SrCaPd (Pnma, orthorhombic); r2SCAN; ΔEf: -0.49 eV/atom
RbMg2GaF6 (R3m); r2SCAN; electronic contribution to the dielectric constant: 2.60; frequency of the lowest Γ-point optical mode: 33 cm^-1; frequency of the highest optical mode at the Γ point (LO–TO splitting included): 516 cm^-1; average frequency ω_avg of the polar lattice vibrations: 35 cm^-1
Ag2AlBSe4 (I-4, tetragonal); r²SCAN+rVV10; ΔEf: -0.41 eV/atom
HfBr2 (P-3m1, trigonal); rev-vdW-DF2; calculated energy gap: 0.00 eV
NH4Na2I3 (I-42m, tetragonal); r²SCAN+rVV10 (remark: without LO-TO splitting); ω_max(Γ): 3390 cm^-1
Mg5SiSb2 (R-3m); r²SCAN+rVV10; m*_DOS,e: 0.54 mₑ; minimum directional electron effective mass: 0.22 mₑ; largest principal value of the conduction-band effective mass tensor: 0.26 mₑ; vertical energy gap from the conduction band edge to the next band up: 0.23 eV; m*_DOS,h: 0.51 mₑ; mh* along the lightest direction: 0.13 mₑ
MgNi2O4 (P2/m, monoclinic); r2SCAN; ρ_calc: 4.92 g/cm3; cohesive energy of the solid: 4.82 eV/atom
Y2SBr2 (R-3m); r²SCAN+rVV10; net magnetic moment μ: 0.00 μB per atom
Ca2OsSiI (R3m, rhombohedral); r2SCAN; net magnetic moment μ: 0.00 μB per atom
orthorhombic SiSe2; r²SCAN+D4; volume: 28.4 Å³/atom [expt.: volume = 28.25 Å³/atom (diffraction)]
delafossite AgTaN2; the learned potential PET-MAD, at its own relaxed structure and not DFT's; volume V after geometry optimisation with a machine-learned force field: 13.46 Å³/atom; MLFF-predicted E_form after MLFF relaxation: -0.597 eV/atom; energy relative to competing phases from a machine-learning potential at its own optimized geometries: 251 meV/atom
LuAlF6 (P21/m, monoclinic); r²SCAN, of the electrons alone, at long wavelengths; refractive index (RI): 1.515; linear birefringence: 0.026
Cs4MoO5 (C2); r2SCAN; ρ_calc: 5.00 g/cm3; cohesive energy of the solid: 4.23 eV/atom
Y2Ti3O9 (P21/m, monoclinic); HSE06; calculated energy gap: 4.06 eV
Mg2Al2Se5 (P-3m1); r2SCAN; electron effective mass: 0.23 mₑ
BaTc2P2 (I4/mmm, tetragonal); r2SCAN (remark: the magnetic order is undecided); maximum local moment m_max: 0.25 μB; magnetic polarization J: 0.07 T; absolute DOS spin polarization at EF: 19 %; energy of the lowest non-ferromagnetic order relative to the ferromagnetic state: 3 meV per magnetic atom
UW4C4 (P4/m, tetragonal); time-dependent r²SCAN; energy of the dominant peak in the electron energy-loss spectrum from time-dependent DFT: 27.9 eV
NaTlBi2Se4 (R-3m, rhombohedral); r2SCAN; net magnetic moment μ: 0.00 μB per atom
LaCuPO (P4/nmm, tetragonal); r2SCAN; ΔEf: -1.96 eV/atom
double perovskite Ba2LuNbO6; r2SCAN; ρ_calc: 7.19 g/cm3; decomposition energy ΔEd (compound minus competing phases): -85 meV/atom; cohesive energy of the solid: 6.60 eV/atom
LiAuSn (P63/mmc); r2SCAN; ρ_calc: 9.23 g/cm3; decomposition energy ΔEd (compound minus competing phases): -7 meV/atom; Fermi-level density of states: 0.26 per eV per atom
Tl3In3TeS2 (P31m, trigonal); r²SCAN+rVV10; static k value: 45.3
Cs2NaAlCl6 (Fm-3m, cubic); r²SCAN+rVV10; ΔEf: -2.19 eV/atom
CaYAl2Si2 (P-6m2, hexagonal); r2SCAN; ω_log (r2SCAN): 15.7 meV; London magnetic penetration depth of the defect-free crystal from r2SCAN: 63 nm; r2SCAN superconducting coherence length in the clean limit: 314 nm; r2SCAN superconducting gap anisotropy on the Fermi surface: 46 %; electron–phonon coupling constant times mean square phonon energy in r2SCAN: 240 meV²